CsRbAuP in P21/m by GGA-PBEsol => elastic Debye temperature 121.9 K
Mg2Zn3S4Se in I-4m2 by GGA-PBEsol => elastic constant C33 90.82 GPa, elastic constant C44 29.33 GPa, Poisson's ratio (Hill average) 0.339, longitudinal speed of sound in a polycrystal 5.273 km/s, transverse speed of sound in a polycrystal 2.604 km/s, elastic Debye temperature 315.0 K
K2CdBr2Cl2 in C2/m by PET-OMAD-S (machine-learned potential) => bulk modulus 18 GPa
SrAl2O4 in C2 by GGA-PBEsol (remark: without LO-TO splitting) => highest zone-center phonon 896 cm-1
MoPd3Zn2 in P4/mmm by MACE-MPA-0 (machine-learned potential) (remark: without LO-TO splitting) => highest zone-center phonon 194 cm-1
GaAlS3 in Cc, +1.5% [001] uniaxial strain by r2SCAN+D3(BJ)-ATM => static dielectric constant 8.6
SrZnO2 in Pnma, 12 GPa by r²SCAN => lowest optical phonon at the zone centre (negative if imaginary) 52.30 cm⁻¹
LiMg2AlO4 in I-42m by GGA-PBEsol => static dielectric constant 6.3
MoPd4 in R-3m by HSE => density of states within about 0.2 eV of the Fermi level 0.806 states/eV per atom
SnHg2ZnTe4 in P-4m2 by r²SCAN (remark: without LO-TO splitting) => highest zone-center phonon 168 cm-1
LaAu2GeSi in I4mm by vdW-DF3-opt2 => formation energy -0.65 eV/atom
wurtzite GaAs in P63mc, -3% (11-20) biaxial strain by PET-OMAD-S+D3(BJ) (machine-learned potential) => volume 21.2 Å³/atom [lab value: unstrained GaAs (F-43m): volume 22.59 Å³/atom (diffraction)]